formula  symmetry  case  theory  remark  result  experimental value
Kr (krypton)  Fm-3m, cubic  at p = 4.5 GPa  BEEF-vdW  -  mean atomic volume 35 A^3/atom  -
β-tetrathiafulvalene (C$_6$H$_4$S$_4$)  -  at p = 0.5 GPa  HSE06+D3(BJ)  -  theoretical minimum direct energy gap 2.578 eV; m$_h$* (harmonic average over directions) 2.175 m0  -
In$_4$BAs$_3$Sb$_2$  Cm, monoclinic  (001) plane strained biaxially by -1%  r2SCAN  -  mean atomic volume 27 A^3/atom  -
HfAu$_4$Zn  F-43m, cubic  -  vdW-DF-C09  -  average DOS within approximately ±0.2 eV of the Fermi level 0.404 states/eV per atom  -
PdTe5  C2/m  -2% biaxial strain in the (001) plane  HSE06  -  average DOS within approximately ±0.2 eV of the Fermi level 0.110 states/eV per atom  -
Hg$_2$ZnS$_2$Se  I4mm, tetragonal  -  LDA  -  mean atomic volume 19 A^3/atom  -
Fe2Au5Si  Pbam  -  LDA  not the ground state  average DOS within approximately ±0.4 eV of the Fermi level 0.979 states/eV per atom; spin polarization near E$_F$ -69.01 %; highest spin moment of any atom 3.008 μ_B  -
Mn$_4$Ni$_5$  I4/mmm, tetragonal  (001) plane strained biaxially by +1.5%  PBEsol+DMFT  not the ground state  theoretical band gap E$_g$ 0.0 eV  -
tetragonal KRb3Li4Te4  No. 107  -  PBEsol  -  average electron effective mass 0.23 m0  -
NpNi$_2$Pb$_2$  I4/mmm, tetragonal  -  PBEsol  -  mean atomic volume 21 A^3/atom  -
In$_7$GaP$_2$As$_6$  Pmm2, orthorhombic  under biaxial strain of +2% in the (001) plane, other dimensions fixed  HSE06  -  theoretical band gap E$_g$ 0.4 eV  -
V$_2$Cu  Fmmm, orthorhombic  -  optB88-vdW  -  average DOS within approximately ±0.2 eV of the Fermi level 0.830 states/eV per atom; mean Fermi velocity ⟨v$_F$⟩ 3.363 10⁵ m/s  -
C17H15NO4  P1  at 1.5 GPa  r2SCAN+D4  -  mean atomic volume 9 A^3/atom  C17H15NO4 (P1) at ambient pressure: volume = 10.02 Å³/atom (293 K, diffraction)
Fe4CoSn2  R-3m  at 6 GPa  r2SCAN  -  mean atomic volume 14 A^3/atom  -
GeSbTe3  P21/m  +0.75% shear strain between [010] and [100]  r2SCAN+rVV10  doubtful  average DOS within approximately ±0.2 eV of the Fermi level 0.532 states/eV per atom  -
Zr$_3$Co$_8$In  P3m1, trigonal  FM  PBEsol  -  mean atomic volume 13 A^3/atom  -
RhPtNiGa  F-43m, cubic  (110) plane strained biaxially by +2.25%  LDA  -  average DOS within approximately ±0.2 eV of the Fermi level 1.222 states/eV per atom; mean Fermi velocity ⟨v$_F$⟩ 1.848 10⁵ m/s; spin polarization near E$_F$ -51.53 %; highest spin moment of any atom 0.498 μ_B; E$_{MCA}$ (positive: easy axis, negative: easy plane) 0.015 meV atom⁻¹; magnetocrystalline anisotropy energy density (positive for an easy axis) 0.185 MJ/m³  -
Na$_2$HgMnCl$_6$  R3, rhombohedral  AFM, alternating (10-11) planes  v2-sregTM  -  net spin moment 0.0 Bohr magnetons per atom  -
PdFe2CoNi  P4mm  -  HSE06  doubtful: it includes the strain energy of another functional's geometry  ΔH$_f$ -0.3 eV atom⁻¹  -
Ta$_4$B$_3$P  R-3m, rhombohedral  -  r2SCAN+SOC  doubtful: it includes the strain energy of another functional's geometry  ΔH$_f$ -0.7 eV atom⁻¹  -
In5GaSb5As  P3m1  +1.5% biaxial strain in the (0001) plane, other dimensions held  N12  -  theoretical band gap E$_g$ 0.0 eV  -
Cd2Al2S2Se3  P-3m1  -  r2SCAN+D3(BJ)  -  m$_h$* (harmonic average over directions) 0.493 m0  -
FeTi$_2$S$_4$  C2/m, monoclinic  at p = 2 GPa  PBEsol+DMFT  -  theoretical band gap E$_g$ 0.0 eV  -
ScTiMn$_4$  F-43m, cubic  parallel spins  PBEsol  -  cell parameter a 6.746 angstrom; density 6.762 g/cc; mean nearest-neighbour (NN) spacing 2.518 angstrom  -
UNi4Zn  F-43m  -  PBEsol  -  mean atomic volume 13 A^3/atom  -
AgFe$_2$SbTe$_4$  Aem2, orthorhombic  (001) plane strained biaxially by +2.4%  r2SCAN  doubtful: it relaxed to a cell whose proportions differ from the given one's by over 8%  mean atomic volume 32 A^3/atom  -
PtAgCu$_2$Al$_6$  P3m1, trigonal  -  r2SCAN+rVV10  -  average DOS within approximately ±0.2 eV of the Fermi level 0.265 states/eV per atom  -
HfFe2  Fd-3m  on the lattice of HfMo2  HISS  -  net spin moment 1.4 Bohr magnetons per atom  unstrained HfFe2 (MgCu2 type, Fd-3m): saturation moment per atom = 0.973 μB
MgCoCu2B  P4/mmm  -  PBEsol  -  lowest Γ-point phonon frequency excluding acoustic modes (imaginary reported as negative) -27.04 cm⁻¹  -
TaSn$_3$SSe$_7$  P3m1, trigonal  (0001) plane strained biaxially by +1%  rVV10  -  mean atomic volume 26 A^3/atom  -
Ba$_2$In$_2$O$_5$ (barium indate)  Ima2, orthorhombic  (001) plane strained biaxially by +0.5%  r2SCAN  -  mean atomic volume 17 A^3/atom  unstrained Ba2In2O5 (Ima2): volume = 16.97 Å³/atom (diffraction)
Ga3Al2N2Sb3  Cm  -  TASK  -  theoretical band gap E$_g$ 0.0 eV  -